First-principles data

Q: What does DFT (r2SCAN) give for Eu4Mg3H14 in P-62m?
A: The mean atomic volume is 12 Å³ per atom.

Q: What does DFT (r2SCAN) give for intermetallic Nb2Au in Fmmm?
A: The mean atomic volume is 18 Å³ per atom.

Q: What does DFT (r2SCAN) give for the sodium ruthenium oxide Na5RuO5 in C2/m?
A: The mean atomic volume is 13 Å³ per atom.

Experiment gives GeLa2S5 (P21/c) a volume of 23.47 Å³/atom (diffraction).
Task: estimate the r²SCAN+rVV10 result for GeLa2S5 in P21/c.
Answer: mean atomic volume 26 Å³ per atom

Task: estimate the DFT (r2SCAN) result for intermetallic W3Mo in I4/mmm.
Answer: mean atomic volume 16 Å³ per atom

Q: What does DFT (r2SCAN) give for YScNi10 in Pmmm?
A: The mean atomic volume is 13 Å³ per atom.

Q: What does DFT (r2SCAN) give for the vanadium molybdenum silicide V3Mo3Si2 in R32?
A: The mean atomic volume is 14 Å³ per atom.

Task: estimate the DFT (r2SCAN) result for the americium niobium oxide Am2Nb2O7 in Cmc21.
Answer: mean atomic volume 14 Å³ per atom

Q: What does DFT (r2SCAN) give for SrCa3Ga4 in P4/mmm?
A: The mean atomic volume is 26 Å³ per atom.

In the lab, Cs3CeF6 (Fm-3m) shows a volume of 24.48 Å³/atom (diffraction).
Task: estimate the r²SCAN+U result for Cs3CeF6 in Fm-3m.
Answer: mean atomic volume 26 Å³ per atom

Task: estimate the r²SCAN+U result for LaMgCrSnO6 in Pc.
Answer: mean atomic volume 12 Å³ per atom

Q: What does r²SCAN+rVV10 give for the cesium vanadium sulfide Cs5V2S6 in C2/c?
A: The mean atomic volume is 36 Å³ per atom.

Q: What does DFT (r2SCAN) give for the strontium calcium palladium phosphide SrCaPd2P2 in P-3m1?
A: The mean atomic volume is 21 Å³ per atom.

Q: What does r²SCAN+U give for K2MnU3O12 in R-3m?
A: The mean atomic volume is 17 Å³ per atom.

Q: What does DFT (r2SCAN) give for intermetallic Pd12Au3Sn in P4/mmm?
A: The mean atomic volume is 16 Å³ per atom.

Task: estimate the DFT (r2SCAN) result for the calcium yttrium iridium germanide CaYIr4Ge4 in P4/mmm.
Answer: mean atomic volume 18 Å³ per atom